| formula | space group | system | functional | remark | formation energy from the elements [eV/atom] | observed |
|---|---|---|---|---|---|---|
| marcasite-type osmium diphosphide | - | - | DFT (r2SCAN) | - | -0.61 | formation enthalpy -31.5 kcal/mol (298 K) |
| LiLaSnP2 | Pmmm | - | DFT (PBEsol) | - | -0.80 | - |
| AlMoCo<sub>6</sub> | P-6m2, No. 187 | - | DFT (PBE) | - | -0.09 | - |
| YScN<sub>2</sub> | P4/mmm, No. 123 | - | DFT-LDA | - | -2.20 | - |
| MnNiS<sub>2</sub> | Fd-3m, No. 227 | - | DFT-LDA | - | -0.40 | - |
| ordered W<sub>0.875</sub>Mo<sub>0.125</sub> | P-4m2, No. 115 | - | PBEsol+SOC | doubtful: it includes the strain energy of another functional's geometry | 0.10 | - |
| ordered Sn<sub>0.75</sub>Ge<sub>0.25</sub>O<sub>2</sub> | Pmmm, No. 47 | - | BLYP | doubtful: it includes the strain energy of another functional's geometry | -1.32 | - |
| tungsten tetraboride (WB<sub>4</sub>) | Immm, No. 71 | - | DFT (r2SCAN) | - | -0.12 | - |
| MnVS<sub>4</sub> | P-6m2, No. 187 | - | PET-OMat-S (machine-learned potential) | doubtful: it includes the strain energy of another functional's geometry | -0.66 | - |
| MnCoPt<sub>3</sub>Ni<sub>3</sub> | P-4m2, No. 115 | - | DFT (PBEsol) | - | -0.15 | - |
| MnGaAlTe<sub>4</sub> | - | nanosheet | DFT (PBE) | - | -0.20 | - |
| Te<sub>8</sub>Se | C2, No. 5 | - | DFT-LDA | - | -0.01 | - |
| In<sub>2</sub>GeSiO<sub>7</sub> | C2/m, No. 12 | ordered, space group C2/m, 0% unlike pairs | revPBE | - | -1.77 | - |
| FeTi | Pm-3m, No. 221 | - | DFT (PBE) | - | -0.41 | formation enthalpy -45 kJ/mol (at 298 K, by solution calorimetry) |
| W2SeTe3 | P3m1 | - | PET-OMat-S (machine-learned potential) | doubtful: it includes the strain energy of another functional's geometry | -0.15 | - |
| Sr<sub>2</sub>ScNbO<sub>6</sub> | Pmm2, No. 25 | - | rSCAN | - | -3.40 | - |